Simulation summary

| Compound | Symmetry | System | Method | Remark | Result | observed |
|---|---|---|---|---|---|---|
| MgTe | F-43m | - | HSE06 hybrid DFT | - | volume 33.7 Å³ per atom | MgTe (P63mc): volume = 32.42 Å³/atom (diffraction) |
| Se4Ti3 | C2/m | sheared by +1.2% between the [010] and [001] axes | DFT (PBEsol) | doubtful | magnetic moment 0.03 μB per atom | - |
| Li7O6Ta | R3 | +1% biaxial (10-10) strain at constant perpendicular cell length | DD-r2SCANH | - | theoretical band gap 7.55 eV | - |
| CoTa | Pnma | - | DFT-LDA | - | density of states within about 0.2 eV of the Fermi level 0.666 states/eV per atom | - |
| S4SiSr2 | P21/m | - | HSE06 hybrid DFT | - | theoretical band gap 3.97 eV | optical gap = 4.35 eV (roughly, the onset of absorption, at an unstated temperature, by diffuse reflectance, on a powder) |
| BeCd4S5 | I-4 | - | HSE06 hybrid DFT | - | theoretical band gap 2.61 eV | - |
| D019 Mn3Sn | - | at 2 GPa | DFT (PBEsol) | - | volume 13.1 Å³ per atom | Mn3Sn (P63/mmc) at ambient pressure: volume = 15.77 Å³/atom (diffraction) |
| Tl2Al2SeS3 | C2/m | - | vdW-DF3-opt2 | - | hole mass (harmonic mean over directions) 1.129 m_e | - |
| molybdenum ditelluride | - | nanosheet, under an in-plane biaxial strain of +1.6% | r2SCAN meta-GGA | - | theoretical band gap 0.00 eV | - |
| BrCl5Cs2Ru | I4mm | - | PET-OMat-S (machine-learned potential) | - | lowest optical phonon at the zone centre (negative if imaginary) 39.36 cm⁻¹ | - |
| Sc2BiSbO8 | Cmmm | - | mTASK | - | hole mass (harmonic mean over directions) 1.810 m_e | - |
| BaMgNi5P2 | P4/mmm | - | MACE-MPA-0 (machine-learned potential) | - | volume 15.7 Å³ per atom | - |
| tetragonal WO3 | P4/ncc | +2.4% uniaxial strain along [100] | optB88-vdW | - | electron effective mass 0.23 electron masses | unstrained WO3 (P21/c): electron mass = 0.9 m_e (298 K, approximate value) |
| BrClK6O2 | Cmmm | - | LAK | - | theoretical band gap 1.23 eV | - |
| Al3As2P | P-3m1 | - | PET-OMat-S (machine-learned potential) | - | bulk modulus 89 GPa | - |
| Au2SnSb | P-6m2 | - | TPSS | - | volume 23.5 Å³ per atom | - |
| Ni4Si6Y | I-42m | - | DFT (PBEsol) | - | formation energy -0.52 eV per atom | - |
| Zn3Hg3S4Te2 | P3m1 | - | SOGGA | - | volume 24.6 Å³ per atom | - |
| C6H14O5 | C2 | - | DFT-LDA | - | theoretical smallest direct gap 5.758 eV | - |
| As2ScZn4 | P42/mnm | - | MACE-MPA-0 (machine-learned potential) | - | volume 18.4 Å³ per atom | - |
| SnTa5 | Cmmm | - | PET-MAD-S 1.6 (machine-learned potential) | - | volume 18.4 Å³ per atom | - |
| Ag2AuPdSn2 | P4/nmm | using the Cu2PdAuSn2 cell parameters | HSEsol | - | density of states within about 0.4 eV of the Fermi level 0.259 states/eV per atom | - |
| Cl6NS2Sb | Immm | at 8 GPa | HSE06+D3 | - | theoretical smallest direct gap 2.112 eV | - |
| Cl2O2Pb2Zn | C2/m | biaxially strained by +3% in the (001) plane | rev-vdW-DF2 | - | theoretical smallest direct gap 2.433 eV | - |
| Co2FeRh | Pmm2 | - | RPA@PBEsol | not the ground state; doubtful: it includes the strain energy of another functional's geometry | formation energy 0.02 eV per atom | - |
| AlPdTcTi | F-43m | - | vdW-DF2 | without LO-TO splitting | highest zone-center phonon 275 cm⁻¹ | - |
| FeHf2Si | Cmcm | - | r2SCAN meta-GGA | - | magnetic moment 0.17 μB per atom | - |
| L12 TiAl3 | Pm-3m | +1.5% biaxial strain in the (001) plane | DFT (PBEsol) | - | reflectance at 589 nm 51.27 %; refractive index at 589 nm 3.181; extinction coefficient at 589 nm 2.937; refractive index at 193 nm 0.645; extinction coefficient at 193 nm 2.988 | - |
| Gd3Fe5O12 | Ia-3d | - | DFT (PBEsol) | doubtful: the run may have ended in a false, metastable or unconverged electronic or spin state | elastic constant C44 64.33 GPa | C44 = 74.1 GPa (ultrasonic velocities) |
| AgAl5Cu2Ni2 | C2/m | biaxially strained by -2.4% in the (010) plane | DFT (PBEsol) | doubtful | energy relative to the unstrained cell 13.61 meV/atom | - |
| ScTiFe2C | P4/mmm | - | DFT (PBEsol) | doubtful | density 5.965 g/cm³; mean distance to the nearest neighbour 2.104 Å | - |
| CsLuZnF6 | P312 | - | HSE06+BSE | doubtful | binding energy of the lowest direct exciton 3.221 eV; energy of the lowest bright exciton 4.931 eV; refractive index at 589 nm with excitons 1.507 | - |